Computed values

Crystal	Symmetry	System	Method	Result	expt.
RuFe6	C2/m	-	DFT (LDA)	electronic DOS in a window of about ±0.2 eV centered on the Fermi energy 1.033 states/eV per atom; spin polarisation in the vicinity of the Fermi level 21.64 %; maximum spin magnetic moment on a single atom 2.284 μ_B	-
KLaZr2O6	I-42m	(001) biaxial strain, ε = -1.2%	DFT-PBEsol	hole effective mass (harmonic mean over directions) 1.279 m_0; E_strained − E_unstrained 3.898 meV per atom; mean biaxial stress (tension positive) -3.591 GPa	-
HfMo2N3	P-6m2	-	DFT-PBEsol	volume per atom 10.4 A^3/atom	-
InBN2	R3m	-	rev-vdW-DF2	calculated Eg (direct) 0.333 eV	-
wurtzite InN	P63mc	-	DFT-r2SCAN	volume per atom 15.6 A^3/atom	volume = 15.39 Å³/atom (diffraction)
HfSn2SiO8	Cmmm	+3% biaxial strain in the (001) plane	HSE06@PBE	calculated energy gap 3.71 eV	-
MgCd2ZnTe4	Cm	uniaxial strain ∥ [001]: +0.5%	DFT (LDA)	conduction-band effective mass 0.08 m_0	-
wurtzite BP	P63mc	-	DFT (LDA)	single-crystal elastic constant C33 482.1 GPa; single-crystal elastic constant C44 137.8 GPa; isotropic Poisson ratio (VRH) 0.138; Vickers hardness HV from an empirical formula 25.53 GPa; aggregate compressional wave velocity VP 11.47 km/s; shear sound speed (polycrystalline) 7.434 km/s	BP (F-43m): Poisson's ratio = 0.19, Vickers hardness = 33 GPa (indentation)